Calculated properties

At the HSE06 hybrid DFT level, KYTi2O6 (Amm2) shows a computed lowest direct bandgap of 4.325 eV. Experiment gives unstrained LaScO3 (Pnma) a band gap of 6.0 eV (onset of optical conductivity). At the HSE06 hybrid DFT level, lanthanum scandate (#156) (keeping the LaLuO₃ lattice) shows a computed bandgap energy of 4.98 eV. According to MACE-MPA-0 (machine-learned potential), Pb₂HfTiO₆ (#123) (remark: without LO-TO splitting) has a highest Γ-point phonon frequency of 718 cm-1. According to SevenNet-0 (machine-learned potential), Cr2Nb2C3Si (P3m1) has a formation enthalpy of -0.29 eV per atom. At the PET-MAD-S 1.6 (machine-learned potential) level, Ca₂Sb (#139) shows a C44 of 27.23 GPa, a ν_VRH of 0.213, an aggregate compressional wave velocity VP of 4.681 km s⁻¹, a vt (polycrystal) of 2.826 km s⁻¹ and a θD from the mean sound velocity of 295.1 K. At the DFT (PBEsol) level, K₂TaBiO₆ (#38) shows a θD from the mean sound velocity of 466.6 K. According to PET-OMAD-S (machine-learned potential), RhCuAl4 (P4/mmm) (remark: without LO-TO splitting) has a highest Γ-point phonon frequency of 385 cm-1. According to DFT (PBE), ScGaO₃ (#12) (-2.4% biaxial strain parallel to (010)) has a volume of 11.8 Å³/atom. In the lab, SnTe (Fm-3m) shows a formation enthalpy of -61 kJ/mol (cubic). According to DFT (PBE), cubic tin telluride has a formation enthalpy of -0.29 eV per atom. At the HSE06@PBE level, a sheet of Sb2Se2Te shows an ionization potential of 5.73 eV. At the DFT (PBE) level, ordered Sn₀.₂Si₀.₈C (#119) (-0.75% biaxial strain parallel to (100)) shows an E_strain of 2.025 meV per atom and an average of the two in-plane principal stresses (tension taken as positive) of -3.688 GPa. At the HSE06 hybrid DFT level, BaSrRu2O6 (Imm2) (+2% biaxial strain in the (001) plane) shows a total magnetic moment per atom of 0.40 μB/atom.